Simulation summary

SnSi3C4 [P-43m], -0.8% uniaxial strain along [111]; r2SCAN; volume: 11.5 Å³/atom
CsNaCl2 [R-3m], +1.5% biaxial strain in the (0001) plane; HSE06@PBE; calculated smallest direct gap: 5.803 eV
LiSbZr$_{2}$O$_{6}$ [C2/m]; PBE (remark: doubtful: it includes the strain energy of another functional's geometry); energy of formation: -2.53 eV/atom
HfZrSn$_{2}$O$_{8}$ [Pmmm]; r2SCAN+rVV10; energy of formation: -2.86 eV/atom
PtMg$_{2}$ [Fm-3m]; PBE; volume: 20.6 Å³/atom
InScN$_{2}$ [P3m1], on the lattice of InAlN2; PET-OMat-S (machine-learned potential); elastic constant C44: 20.30 GPa
rock salt potassium fluoride, +2.4% biaxial strain in the (001) plane, other dimensions held; PBEsol+D3(BJ); energy relative to the unstrained cell: 6.140 meV/atom; mean in-plane stress, positive in tension: 2.161 GPa
MnWO4 [Cmmm], AFM, alternating (010) planes; PBEsol; density of states within about 0.4 eV of the Fermi level: 0.365 states/eV per atom; largest spin moment on one atom: 3.311 μB; energy relative to the ferromagnetic start: -67.66 meV per Mn atom; vs experimental value: MnWO4 (P2/c): ordered moment 4.42 μB (for Mn)
Pt2Re2S7Se [P3m1]; LDA (remark: doubtful: it includes the strain energy of another functional's geometry); energy of formation: -0.16 eV/atom
CaAl$_{2}$ZrO$_{6}$ [R32]; MACE-MPA-0 (machine-learned potential) (remark: without LO-TO splitting); top optical phonon: 767 cm-1
sodium niobate (NaNbO$_{3}$) [R3m]; PBEsol; volume: 12.3 Å³/atom; vs experimental value: NaNbO3 (Pbcm): volume 11.92 Å³/atom (diffraction)
Nb$_{8}$AsP$_{7}$ [C2], +1.5% shear strain between [100] and [010]; PBE; mean distance to the nearest neighbour: 2.534 Å; shortest distance from P to its first shell of neighbours: 2.514 Å; longest distance from P to its first shell of neighbours: 2.578 Å
quartz-type boron phosphate [P3$_{1}$21]; PBE; energy of formation: -2.28 eV/atom
CoNi$_{2}$TeO$_{6}$ [R3], -1.5% biaxial strain in the (0001) plane; PBE; largest spin moment on one atom: 2.469 μB; energy relative to the unstrained cell: 4.386 meV/atom; mean in-plane stress, positive in tension: -4.159 GPa
LaY$_{4}$N$_{5}$ [R-3m]; PBE; bulk modulus: 150 GPa
In$_{4}$GaAs$_{5}$ [R3m]; MACE-MPA-0 (machine-learned potential) (remark: without LO-TO splitting); top optical phonon: 233 cm-1; vs experimental value: In0.8Ga0.2As (alloy, F-43m): highest zone-centre phonon 250 cm⁻¹ (far-infrared reflectivity)
WMoTe$_{4}$ [Cm], +2% biaxial strain in the (100) plane; rev-vdW-DF2; longest distance from W to its first shell of neighbours: 2.756 Å; strain normal to the (100) plane: -1.526 %
Sn$_{2}$S$_{2}$SeTe [P3m1], +2% biaxial strain in the (0001) plane; PBE+D3(BJ); volume: 25.5 Å³/atom
Cu6AlGe [Pmm2]; r2SCAN; density of states within about 0.2 eV of the Fermi level: 0.269 states/eV per atom
Cs$_{2}$TeSe$_{2}$ [Cmc2$_{1}$], -0.8% uniaxial strain along [010]; LDA; hole mass (harmonic mean over directions): 1.295 m_e
LaLu$_{5}$Al$_{2}$O$_{12}$ [Cm]; mBJ (remark: doubtful); hole mass (harmonic mean over directions): 2.622 m_e
orthorhombic SiS2 [Ibam], +2.4% biaxial strain in the (001) plane; PBE+D2; mean electron mass: 0.93 m_e
AsVTe$_{4}$ [Cmmm], at 0.5 GPa; PBE; lattice constant a: 9.210 Å; lattice constant b: 9.259 Å; lattice constant c: 4.169 Å; density: 5.943 g/cm³; mean distance to the nearest neighbour: 2.707 Å
YRu3Al2 [P6/mmm]; PBEsol; energy of formation: -0.33 eV/atom